In2AlBAs4 (space group #38)
functional: DFT-r2SCAN
volume: 23 Å³/atom

Si2CGe (space group #186), (0001) biaxial strain, ε = -1.5%
functional: PET-OMAD-S (machine-learned potential)
volume: 15 Å³/atom

AlInW2O8 (space group #164)
functional: DFT-PBEsol
volume: 16 Å³/atom

Nb3Au2 (space group #139), uniaxial strain ε = +1.5% along [100]
functional: OFR2
volume: 17 Å³/atom
measured: unstrained Nb3Au2 (I4/mmm): volume = 17.34 Å³/atom (diffraction)

cubic perovskite KTaO3
functional: SevenNet-l3i5 (machine-learned potential)
volume: 13 Å³/atom
measured: volume = 12.69 Å³/atom (298 K, diffraction)

ordered In0.5Al0.5N (space group #160)
functional: DFT-r2SCAN
volume: 13 Å³/atom

La2RhSe (space group P4/mmm)
functional: DFT-r2SCAN
volume: 27 Å³/atom

Mg2HfPt3 (space group P4/mmm)
functional: MACE-MPA-0 (machine-learned potential)
volume: 17 Å³/atom

Zn2GeO4 (space group I-42m)
functional: rigid-ion Morse (force field)
remark: doubtful: it relaxed to a cell whose proportions differ from the given one's by over 8%
volume: 13 Å³/atom
measured: Zn2GeO4 (R-3): volume = 13.41 Å³/atom (diffraction)

MgMnNi4Au2N2 (space group #139), (100) biaxial strain, ε = -1%
functional: DFT-HSE06
remark: not the ground state; doubtful
volume: 12 Å³/atom

SrMg2H6 (space group #123), external pressure of 16 GPa
functional: DFT-PBEsol
volume: 10 Å³/atom

CoNiAu2Sn8 (space group #139)
functional: r2SCAN+rVV10
volume: 22 Å³/atom

Zn2WMoN4 (space group P-6m2)
functional: MACE-MPA-0 (machine-learned potential)
volume: 10 Å³/atom

K3NbSe4 (space group I-43m)
functional: DFT (LDA)
volume: 29 Å³/atom

Ru2PtAg (space group Pmmm)
functional: PET-OMAD-S (machine-learned potential)
volume: 15 Å³/atom

Al3SbTe2 (space group #12)
functional: DFT-HSE06
volume: 24 Å³/atom

IrSbTe (space group P213)
functional: DFT-HSE06
volume: 22 Å³/atom

BaSrTe2O6 (space group #148)
functional: rMS-RPBEl
volume: 21 Å³/atom

NbB2 (space group #194)
functional: DFT (LDA)
volume: 9 Å³/atom

Mo3Rh2Ni (space group #187)
functional: vdW-DF3-opt2
volume: 14 Å³/atom

ZrS2Br2 (space group C2/m), +1% biaxial strain in the (001) plane
functional: r2SCAN+D3(BJ)
volume: 27 Å³/atom

ZnH2CdO2Cl2 (space group P3m1)
functional: BEEF-vdW
volume: 15 Å³/atom

MnP-type WP (space group #62), uniaxial strain ε = +2% along [100]
functional: DFT-r2SCAN
volume: 15 Å³/atom
measured: unstrained WP (Pnma): volume = 14.39 Å³/atom (diffraction)

Lu2ScInN4 (space group P4/mmm)
functional: DFT-PBEsol
volume: 13 Å³/atom